O3SnZn in C2/m, (001) face, film 11.8 angstroms in thickness
functional: r2SCAN meta-GGA
EA: 5.8 eV

γ-N4Si3 in Fd-3m
functional: GGA-PBEsol
theoretical band-gap energy: 3.2 eV
experiment: band gap = 5.05 eV (γ, spinel)

HgSr in Pm-3m, (110) face, film 5.7 angstroms in thickness
functional: GGA-PBEsol
D(E) averaged from about 0.2 eV below to about 0.2 eV above E_F: 0.756 states/eV per atom

LaO6RuSr2 in R-3, V_Sr^0, supercell size: 30 atoms
functional: GGA-PBEsol
remark: not the ground state
total magnetization of the cell: 7 Bohr magnetons
largest local spin magnetic moment μ_spin: 1.295 Bohr magnetons

Si2Ge2H, sheet, with Cl for the outermost H
functional: HSE06@PBE
theoretical band-gap energy: 1.1 eV

Si-I
functional: Tersoff (force field)
maximum zone-centre vibrational frequency of the computational cell: 626.7 cm⁻¹

cubic F6K2Si, (110) face, film 5.7 angstroms in thickness
functional: r²SCAN+D4
theoretical smallest direct gap: 7.906 eV
experiment: bulk F6K2Si (Fm-3m): optical gap = 9.6 eV (powder, 7.3 K, exciton peak in synchrotron VUV luminescence excitation spectrum)

BrCdS2Sb in C2/m, Se_Br, x_Se = 25%
functional: DFT-LDA
total magnetization of the cell: 0.998 Bohr magnetons
largest local spin magnetic moment μ_spin: 0.303 Bohr magnetons

hcp Ni, (0001) face, film 12.1 angstroms in thickness
functional: vdW-DF-C09
remark: doubtful: it includes the strain energy of another functional's geometry
specific surface energy: 2.7 J/m2
experiment: Ni (Fm-3m): mean surface energy = 1.86 J/m²

NiPdSi2 in P2_1, (100) face, film 4.5 angstroms in thickness
functional: GGA-PBEsol
D(E) averaged from about 0.2 eV below to about 0.2 eV above E_F: 0.413 states/eV per atom

C3Si5 in R3m, (11-20) face, film 6.4 angstroms in thickness
functional: r2SCAN meta-GGA
D(E) averaged from about 0.2 eV below to about 0.2 eV above E_F: 0.196 states/eV per atom

CsCl, (001) film, about 11 Å thick, with Tl for the outermost Cs
functional: GGA-PBEsol
theoretical band-gap energy: 3.3 eV